Calculated properties

At the r2SCAN+rVV10 level, GaInMn2La6S14 in P3, trigonal (in the ferromagnetic phase) shows a maximum site-projected spin moment of 4.404 μ_B. At the r2SCAN-L level, the Mn-Pb-Al compound Mn5Pb2Al in I4/mmm, tetragonal (remark: doubtful: it includes the strain energy of another functional's geometry) shows a formation enthalpy of 0.3 eV/atom. Experiment gives unstrained CoSn (P6/mmm) a band gap of 0 eV (metallic, no gap). According to PBEsol, the Co-Sn compound CoSn in P21/c, monoclinic (using the IrSn cell parameters) has a calculated VBM–CBM gap of 0.0 eV. According to r2SCAN, AlIn4P4Sb in Imm2, orthorhombic (under 4 GPa) has a calculated VBM–CBM gap of 0.9 eV. At the r2SCAN level, palladium nickel antimonide (Pd2NiSb4) in R-3m, rhombohedral shows a mean atomic volume of 21 Å^3/atom. At the LAK level, W8Pt in I4/mmm (at 16 GPa) shows a DOS within ~0.2 eV of E_F of 0.668 states/eV per atom. At the r2SCAN level, MgSiSe3 in C2/c, monoclinic shows a calculated VBM–CBM gap of 1.9 eV. At the r2SCAN level, perovskite BiSrO3 (under +1.5% shear between [100] and [010]) shows a calculated VBM–CBM gap of 0.7 eV.